{"formula": "rhombohedral InSnSe", "sg": "R-3m", "case": "on the lattice of InSnTe", "xc": "r2SCAN+D3(BJ)", "⟨d_NN⟩ [Å]": 2.770, "average distance from the Se site to its 3 nearest neighbors [Å]": 2.764}
{"formula": "MnFePtCo", "sg": "Imm2", "case": "-1.2% uniaxial strain along [100]", "xc": "PBEsol", "average DOS within approximately ±0.4 eV of the Fermi level [states/eV per atom]": 1.318, "largest atomic spin magnetic moment [μ_B]": 2.501, "elastic strain energy [meV atom⁻¹]": 1.038, "uniaxial stress (+ tensile, − compressive) [GPa]": -2.247}
{"formula": "K2TaNbO6", "sg": "Imm2", "xc": "r2SCAN+rVV10", "remark": "doubtful: it includes the strain energy of another functional's geometry", "E_f [eV/atom]": -2.87}
{"formula": "tetragonal EuAg2Si2", "sg": "I4/mmm", "case": "+0.8% biaxial strain in the (110) plane", "experiment": "unstrained EuAg2Si2 (I4/mmm): a = 4.309, c = 10.49 Å (diffraction)", "xc": "PBEsol", "lattice parameter a [Å]": 4.211, "lattice parameter c [Å]": 10.59, "crystallographic density D_x [g cm⁻³]": 7.497, "⟨d_NN⟩ [Å]": 2.593, "d_min(Eu–first shell) [Å]": 3.174, "longest Eu bond length in the first coordination shell [Å]": 3.383}
{"formula": "rhombohedral BaSrSbI", "sg": "R3m", "xc": "SevenNet-0 (machine-learned potential)", "bulk elastic modulus [GPa]": 31}
{"formula": "Sc2S2Se", "sg": "Immm", "xc": "MACE-MPA-0 (machine-learned potential)", "V/N [A^3/atom]": 22.9}
{"formula": "trigonal NbMo2S3Se3", "sg": "P3m1", "case": "+1% uniaxial strain along [1-100]", "xc": "rev-vdW-DF2", "average DOS within approximately ±0.2 eV of the Fermi level [states/eV per atom]": 0.317, "elastic strain energy [meV atom⁻¹]": 0.940, "uniaxial stress (+ tensile, − compressive) [GPa]": 1.630}
{"formula": "TiTaSTe3", "sg": "P3m1", "xc": "HSE06+D3(BJ)", "E_f [eV/atom]": -0.79}
{"formula": "Tl2RhF6", "sg": "Fm-3m", "case": "-3% uniaxial strain along [110]", "xc": "r²SCAN", "V/N [A^3/atom]": 17.1}
{"formula": "Ruddlesden–Popper bilayer strontium ruthenate", "sg": "I4/mmm", "xc": "r²SCAN", "average DOS within approximately ±0.4 eV of the Fermi level [states/eV per atom]": 0.260, "degree of spin polarisation around E_F [%]": -80.86, "largest atomic spin magnetic moment [μ_B]": 1.429}
{"formula": "rhombohedral Ga4AlN2As3", "sg": "R3m", "case": "-1% uniaxial strain along [1-100]", "xc": "SevenNet-l3i5 (machine-learned potential)", "elastic strain energy [meV atom⁻¹]": 0.373, "uniaxial stress (+ tensile, − compressive) [GPa]": -0.667}
{"formula": "triclinic C12H4F4Cl2O2", "sg": "P-1", "xc": "DD-RSH-CAM", "theoretical E_gap [eV]": 4.55}
{"formula": "LiNbIrAl", "sg": "P-42m", "case": "+1.6% biaxial strain in the (100) plane", "xc": "HSE06", "average DOS within approximately ±0.4 eV of the Fermi level [states/eV per atom]": 0.135, "elastic strain energy [meV atom⁻¹]": 6.315, "mean in-plane stress (negative in compression) [GPa]": 4.283}
{"formula": "Ba5V5O14", "sg": "P-3m1", "case": "+1.5% biaxial strain in the (0001) plane", "xc": "PBEsol", "remark": "doubtful", "V/N [A^3/atom]": 14.4}
{"formula": "orthorhombic Cu3AgO4", "sg": "Cmmm", "xc": "PBEsol", "V/N [A^3/atom]": 11.5}
{"formula": "trigonal V3WSi2C6", "sg": "P3m1", "case": "P3m1 order with 17% unlike pairs", "xc": "PBEsol", "lattice parameter a [Å]": 3.114, "lattice parameter c [Å]": 15.97, "crystallographic density D_x [g cm⁻³]": 5.757, "⟨d_NN⟩ [Å]": 1.916}